Cd2Mg8S8TeSe (Pm) by r²SCANh => theoretical band gap 2.43 eV
hexagonal VMoN₂ (112̄0) (P6₃/mmc), 5.6 Å thick film by r2SCAN meta-GGA => theoretical band gap 0.00 eV
AlN (P-6m2) by GLLB-SC => theoretical band gap 3.78 eV; vs experimental value: AlN (wurtzite, P63mc): band gap = 6.2 eV (300 K, direct)
In3AlB2N6 (P31m) by DFT (PBE) => theoretical band gap 0.77 eV
MgZnO2 (R-3m) by DFT (PBEsol) => theoretical band gap 2.23 eV; vs experimental value: Mg0.5Zn0.5O (alloy): band gap = 4.5 eV (film)
alpha-germanium(II) selenide, atomically thin sheet, 3 monolayers by PBE0@PBE => theoretical band gap 2.11 eV; vs experimental value: GeSe (Pnma): band gap = 1.26 eV (nanostructure, 4 layers, diffuse reflectance)
rock-salt LaSe (Fm-3m), (110) surface, 12.8 Å film by r2SCAN meta-GGA => theoretical band gap 0.00 eV; vs experimental value: bulk LaSe (NaCl type, Fm-3m): band gap = 0 eV (a metal, no gap)
orthorhombic CsI₃ (caesium triiodide) (Pnma), (001) slab, 10.1 Å thick film by HSE06@PBE => theoretical band gap 2.76 eV; vs experimental value: bulk CsI3 (Pnma): band gap = 1.79 eV (single crystal)
alpha-sodium cobalt oxide by DFT (PBEsol) => theoretical band gap 0.85 eV
Re3Ir (I4/mmm) by r²SCAN+rVV10 => theoretical band gap 0.00 eV
wolframite-type scandium orthotantalate (001), 7.7 Å thick film by DFT (PBE) => theoretical band gap 3.01 eV
monoclinic Pb₁₀ZnCdTe₁₂ (C2/m) by HSE06 hybrid DFT => theoretical band gap 0.71 eV
wurtzite GaN (P63mc), (10-10) surface, 11.2 Å film by DFT (PBE) => theoretical band gap 1.48 eV; vs experimental value: bulk GaN (P63mc): band gap = 3.5 eV (bulk)
Ga2AlAs3 (Imm2), (010) surface, 18.3 Å film by PBE0@PBE => theoretical band gap 2.27 eV
tetragonal ScInN₂ (110) (P4/mmm), 6.9 Å thick film by r²SCAN+D3(BJ)-ATM => theoretical band gap 0.15 eV
trigonal GaAlAsSb (P3m1) by r²SCAN+D3(BJ) => theoretical band gap 0.00 eV